First-principles data

crystal	space group	case	method	remark	magnetic moment [μB/atom]	experiment
cubic RbMnF₃	-	+3% uniaxial strain along [110]	GGA-PBE	-	0.00	-
Fe5Co3Ni2	Cmmm	+1% biaxial strain in the (001) plane	GGA-PBEsol	-	1.85	-
PdNi	R-3m	-	LDA	-	0.52	-
BaNi2Al2O7	P-1	-	PBE+U	-	0.00	-
double perovskite MgGd₂IrO₆	-	-	PBE+U	-	1.30	-
trigonal WVSeTe₃	P3m1, No. 156	-	LDA	-	0.11	-
orthorhombic Fe₃Co₅	Pmm2, No. 25	-	r²SCAN	-	2.01	-
trigonal Rh₂Ni	P3̄m1, No. 164	-	r²SCAN	-	0.48	-
FeI2O6	P21	-	PBE+U	-	0.00	-
ilmenite-type MnTiO₃	-	on the lattice of ZnTiO3	WC	-	1.00	-
orthorhombic Fe₂PtPd	Cmmm, No. 65	at 4 GPa	r²SCAN	-	1.72	-
Mn2CoNiSb2	R3m	at 6 GPa	GGA-PBE	-	1.17	-
rhombohedral Cu₂F₃	R3̄c, No. 167	on the lattice of Ag2F3	GGA-PBEsol	-	0.20	-
hexagonal Co₂AgPd	P6̄m2, No. 187	+0.8% uniaxial strain along [1-100]	GGA-PBE	-	0.97	-
orthorhombic MnFePtNi	Pmmm, No. 47	-	GGA-PBE	not the ground state	1.37	-
C14 HfFe2	P63/mmc	at 5 GPa	LDA (VWN)	-	0.84	HfFe2 (Fd-3m) at ambient pressure: net moment 1.12 μB/atom (at 4.2 K)
trigonal TiSTe	P3̄m1, No. 164	on the lattice of MoSTe	GGA-PBE	-	0.02	-
trigonal FePtNi₄	P3m1, No. 156	+0.5% biaxial strain in the (0001) plane	GGA-PBE	-	0.90	-
antiperovskite Mn₃GaC	-	spins ferromagnetic	GGA-PBEsol	-	0.77	Mn3GaC (cubic perovskite, Pm-3m): saturation moment per atom 0.852 μB (ferromagnetic cubic phase)
monoclinic TiVO₄	Pc, No. 7	+1.12% shear strain between [001] and [010]	GGA-PBEsol	-	0.17	-
monoclinic CoNi₂Cu	C2/m, No. 12	-2% biaxial strain in the (001) plane	LDA	-	0.66	-
trigonal NiAs₂O₆	P3̄1m, No. 162	+2% biaxial strain in the (0001) plane	LDA+U	-	0.22	-
La3Mn3Al2C2	P-4m2	at 4 GPa	LDA	-	0.63	-
MgV4Ru	I4/mcm	-	GGA-PBE	-	0.00	-
trigonal V₂W₂SSe₇	P3m1, No. 156	on the lattice of Nb2W2SSe7	PBE+D3(BJ)	-	0.15	-
orthorhombic FeCoB₂	Pmc2₁, No. 26	-3.6% biaxial strain in the (001) plane, other dimensions held	vdW-DF-C09	-	0.26	-
FeCo3	Pm-3m	-	SCAN	-	2.03	-
orthorhombic CeNO₄	Cmcm, No. 63	+1.5% uniaxial strain along [100]	GGA-PBE	-	0.17	-
tetragonal Li₂FeTe₂	P4̄m2, No. 115	+0.5% biaxial strain in the (001) plane	LDA	not the ground state	0.80	-
Co2NiPO7	Cm	-	PBE+U	-	0.00	-
Ni2In-type MnNiGe	-	-3% uniaxial strain along [1-100]	GGA-PBE	-	0.96	-
trigonal Ti₄Cr₂CN	P3̄m1, No. 164	-	TPSS	-	0.54	-